{"formula": "CN₄Ti₅", "sg": "C2/m, monoclinic", "case": "under +1.5% shear between [001] and [010]", "xc": "LAK", "density of states within about 0.2 eV of the Fermi level [states/eV per atom]": 0.348}
{"formula": "SiSn", "sg": "F4̄3m, cubic", "xc": "LAK", "Poisson's ratio (Hill average)": 0.212, "Vickers hardness (empirical estimate) [GPa]": 6.542, "longitudinal speed of sound in a polycrystal [km/s]": 5.252, "transverse speed of sound in a polycrystal [km/s]": 3.176, "elastic Debye temperature [K]": 342.7}
{"formula": "SbScSe₄Sn", "case": "ultrathin sheet", "xc": "PBEsol", "mean distance to the nearest neighbour [Å]": 2.774, "height between the outermost atoms [Å]": 10.03, "lattice constant a [Å]": 3.985, "mean distance from the Se site to its first shell of neighbours [Å]": 2.850}
{"formula": "SnSi5C3Ge3", "sg": "P3m1", "xc": "SevenNet-0 (machine-learned potential)", "remark": "doubtful: it relaxed to a cell whose proportions differ from the given one's by over 8%; without LO-TO splitting", "top optical phonon [cm⁻¹]": 829}
{"formula": "Ta2Nb3P5", "sg": "C2/m", "case": "on the lattice of Ta2Nb3As5", "xc": "r²SCAN", "mean distance to the nearest neighbour [Å]": 2.449, "mean distance from the P site to its first shell of neighbours [Å]": 2.715}
{"formula": "Si₄W₃Zr", "sg": "Pmm2, orthorhombic", "case": "uniaxial strain ∥ [010]: +0.5%", "xc": "PBEsol", "longest distance from W to its first shell of neighbours [Å]": 2.663, "mean transverse strain [%]": -0.251}
{"formula": "CdCoMg₂O₄", "sg": "Pm, monoclinic", "xc": "r²SCAN", "net moment [μB per atom]": 0.38}
{"formula": "AsBrV", "sg": "P3m1, trigonal", "case": "uniaxial strain ∥ [11̄00]: -2%", "xc": "PBE+D3(BJ)", "volume [Å³ per atom]": 19.2}
{"formula": "GaN₄Sc₃", "sg": "P4/mmm, tetragonal", "case": "at the lattice parameters of Sc₃InN₄", "xc": "PBEsol", "lowest optical phonon at the zone centre (negative if imaginary) [cm⁻¹]": -113.0}
{"formula": "Al4P2AsSb", "sg": "P-42m", "xc": "MACE-MPA-0+D3(BJ) (machine-learned potential)", "volume [Å³ per atom]": 22.6}
{"formula": "rocksalt MgO", "case": "uniaxial strain ∥ [111]: +2%", "lab value": "unstrained MgO (Fm-3m): band gap 7.8 eV", "xc": "PBEsol+D3", "calculated smallest direct gap [eV]": 4.262}
{"formula": "AlCoCu", "sg": "I4mm, tetragonal", "xc": "PBEsol", "elastic constant C33 [GPa]": 205.5, "elastic constant C44 [GPa]": 131.2, "Drude plasma energy (mean over directions) [eV]": 4.470, "Drude plasma energy (in the basal plane) [eV]": 4.288, "Drude plasma energy (along c) [eV]": 4.812, "resistivity times mean free path, ρλ (mean over directions) [10⁻¹⁶ Ω m²]": 11.83}
{"formula": "ZrO2", "sg": "P42/nmc", "case": "-2.4% biaxial strain in the (001) plane", "lab value": "unstrained ZrO2 (tetragonal, P42/nmc): band gap 5.8 eV", "xc": "PBE0@PBE", "calculated band gap [eV]": 6.92}
{"formula": "1T-HfS₂", "sg": "P3̄m1, trigonal", "lab value": "band gap 2.0 eV (indirect)", "xc": "PBE", "calculated band gap [eV]": 0.86}
{"formula": "P₂Pb₂S₇", "sg": "C2, monoclinic", "case": "uniaxial strain ∥ [001]: +0.5%", "xc": "PET-OMat-S (machine-learned potential)", "remark": "doubtful: it relaxed to a cell whose proportions differ from the given one's by over 8%", "energy relative to the unstrained cell [meV/atom]": 0.057, "uniaxial stress, positive in tension [GPa]": 0.119}
{"formula": "HfO₄Ti", "sg": "P4/nbm, tetragonal", "case": "initial symmetry P4/nbm", "xc": "GW (G0W0 from PBE)", "calculated smallest direct gap [eV]": 4.838}
{"formula": "AlInGa2S6", "sg": "R3", "case": "+3.6% shear strain between [0001] and [1-100]", "xc": "PBEsol", "energy relative to the unstrained cell [meV/atom]": 1.753, "shear stress [GPa]": 0.825}
{"formula": "B₂Mo", "sg": "P6₃/mmc, hexagonal", "xc": "LAK", "density of states within about 0.2 eV of the Fermi level [states/eV per atom]": 0.170}
{"formula": "Mo₂O₁₁V₂", "sg": "R3̄m, rhombohedral", "case": "uniaxial strain ∥ [0001]: -1%", "xc": "PBE+D3(BJ)", "mean transverse strain [%]": 0.120}
{"formula": "N₈Pb₃Si₃", "sg": "R3̄m, rhombohedral", "xc": "revPBE", "volume [Å³ per atom]": 12.1}
{"formula": "As₂BaPdZn", "sg": "C2/m, monoclinic", "xc": "r²SCAN", "remark": "doubtful: it includes the strain energy of another functional's geometry", "energy of formation [eV per atom]": -0.76}
{"formula": "K₂NbO₆Ta", "sg": "P4mm, tetragonal", "case": "under biaxial strain of -2% in the (001) plane", "xc": "HSE06@PBE", "calculated smallest direct gap [eV]": 4.444}
{"formula": "wurtzite AlN", "sg": "P6₃mc, hexagonal", "case": "uniaxial strain ∥ [0001]: +0.8%", "xc": "PBEsol+D3", "mean electron mass [electron masses]": 0.36}
{"formula": "B₂Ga₂InN₅", "sg": "I4̄m2, tetragonal", "xc": "PET-MAD-S 1.6 (machine-learned potential)", "volume [Å³ per atom]": 9.6}
{"formula": "N₂SbTh₂", "sg": "I4/mmm, tetragonal", "lab value": "volume 22.25 Å³/atom (diffraction)", "xc": "CHGNet 0.3.0 (machine-learned potential)", "volume [Å³ per atom]": 22.7}
{"formula": "S₅Se₃Zr₄", "sg": "Cm, monoclinic", "xc": "PBEsol", "volume [Å³ per atom]": 23.6}
{"formula": "NbSTe", "case": "ultrathin sheet, at the lattice parameters of PtSTe", "xc": "PBEsol", "remark": "doubtful", "density of states within about 0.2 eV of the Fermi level [states/eV per atom]": 1.191}
{"formula": "dolomite-type C₂CdMgO₆", "case": "under biaxial strain of -1.5% in the (0001) plane", "xc": "r²SCAN", "calculated smallest direct gap [eV]": 5.077}
{"formula": "Al₂B₄N₃P₃", "sg": "Amm2, orthorhombic", "xc": "PBE+D3(BJ)", "mean electron mass [electron masses]": 0.50}
{"formula": "Hg₅STe₄", "sg": "R3m, rhombohedral", "xc": "SevenNet-l3i5 (machine-learned potential)", "lowest optical phonon at the zone centre (negative if imaginary) [cm⁻¹]": 13.72}
{"formula": "ReO3-type O₃W", "case": "under biaxial strain of +1.5% in the (110) plane, other dimensions fixed", "lab value": "O3W (P21/c): band gap 2.8 eV (n-type)", "xc": "GW (G0W0 from PBE)", "calculated band gap [eV]": 0.83}
{"formula": "CaH₄HgO₄", "case": "ultrathin sheet", "xc": "optB88-vdW", "calculated smallest direct gap [eV]": 2.200}